First-principles data

LDA predicts that ScMn2 (P63/mmc) has a computed VBM–CBM gap of 0.00 eV.
PBEsol predicts that ScSi2NbO8 (I-4m2, no. 119) (on the lattice of LuSi2NbO8) has an average distance from each atom to its closest neighbor of 1.720 Å and a ⟨dNN⟩ (Sc site, 8-fold coordination) of 2.215 Å.
PBEsol gives ZrSnSi2O8 (Immm, no. 71) a V/N of 10.1 Å³ per atom.
HSE06@PBE predicts that Al2GeSiO7 (Cm, no. 8) has a computed VBM–CBM gap of 5.58 eV.
PBE+D3(BJ) gives ordered In0.75Ga0.25Te0.25Se0.75 (P3m1, no. 156) (+1.2% biaxial strain in the (0001) plane) a lattice strain Δd/d0 of the (0001) planes of -0.909 %.
HSE06 gives a nanosheet of MnBi2Te4 an EA of 3.93 eV.
r²SCAN gives a nanosheet of vanadium(IV) sulfide an average in-plane Young's modulus Y2D of 99.87 N/m and a largest local spin magnetic moment μ_spin of 0.931 μ_B.
MACE-MPA-0 (machine-learned potential) gives Li4BaMgSi2 (Pmm2, no. 25) (-1.2% biaxial strain in the (100) plane) (remark: doubtful: it relaxed to a cell whose proportions differ from the given one's by over 8%) a V/N of 20.4 Å³ per atom.
PBEsol predicts that CuTlSe2 (I-42d) (+1.5% biaxial strain in the (001) plane) has a strain energy per atom of 1.773 meV per atom and a ⟨σ∥⟩ (tension positive) of 0.782 GPa.
PET-OMat-S+D3(BJ) (machine-learned potential) gives YCuSe2 (P21/c) (remark: without LO-TO splitting) a top zone-centre optical mode of 216 1/cm.
PBEsol predicts that WCrO4 (P-421m, no. 113) (+3% biaxial strain in the (110) plane) has a net magnetic moment μ of 0.00 μ_B/atom.
BLYP predicts that dipotassium tritelluride (Pnma, no. 62) (+3.6% shear strain between [010] and [001]) has a hole effective mass mh* harmonically averaged over directions of 1.198 m_0.
vdW-DF2 gives LiInO2 (P4/mmm) (at 5 GPa) an average DOS within approximately ±0.2 eV of the Fermi level of 0.151 states/eV per atom and a ⟨vF⟩ of 2.257 10⁵ m/s.
PBE0@PBE predicts that tungstyl chloride (Pmc21, no. 26) has a computed VBM–CBM gap of 3.93 eV. Experimentally, WO2Cl2 (Cc) has a band gap of 2.8 eV (UV-vis diffuse reflectance).
r²SCAN+SOC gives Ge2Ga2Te5 (P-3m1, no. 164) a N(EF) of 0.390 states/eV per atom.
LDA gives ordered Hf0.5Zr0.5SnS4 (P3m1, no. 156) (+1.6% biaxial strain in the (0001) plane, other dimensions held) a hole effective mass mh* harmonically averaged over directions of 0.781 m_0, a strain energy per atom of 5.164 meV per atom and a ⟨σ∥⟩ (tension positive) of 2.584 GPa.
PET-OMAD-S+D3(BJ) (machine-learned potential) predicts that zinc-blende ZnS has a bulk modulus of 81 GPa. Measurements on it find a bulk modulus of 78 GPa (cubic, 293 K, polycrystal average from single-crystal data).
GLLB-SC gives Na4SnO3 (Cc, no. 9) (-1.6% biaxial strain in the (100) plane) a hole effective mass mh* harmonically averaged over directions of 2.229 m_0.
PBE+D4 predicts that wurtzite zinc monoxide (P63mc, no. 186) has a bulk modulus of 137 GPa. Measurements on ZnO (P63mc) find a bulk modulus of 144.7 GPa (optical interferometry).
PBE predicts that KBiTe2 (R-3m, no. 166) has a formation enthalpy of -0.63 eV atom⁻¹.
PBE predicts that SbFeO3 (R3c, no. 161) (+2.25% shear strain between [11-20] and [0001]) has a net magnetic moment μ of 0.00 μ_B/atom.
AM05 predicts that tantalum(III) nitride (P-62m, no. 189) (-3% biaxial strain in the (0001) plane) has a V/N of 10.7 Å³ per atom. In experiments on unstrained TaN (P-62m), the volume is 11.34 Å³/atom (diffraction).
SevenNet-0 (machine-learned potential) predicts that W7Re (C2/m, no. 12) has a V/N of 16.1 Å³ per atom.
PBEsol predicts that a nanosheet of ZnSn3O4 (remark: doubtful) has an EA of 2.80 eV.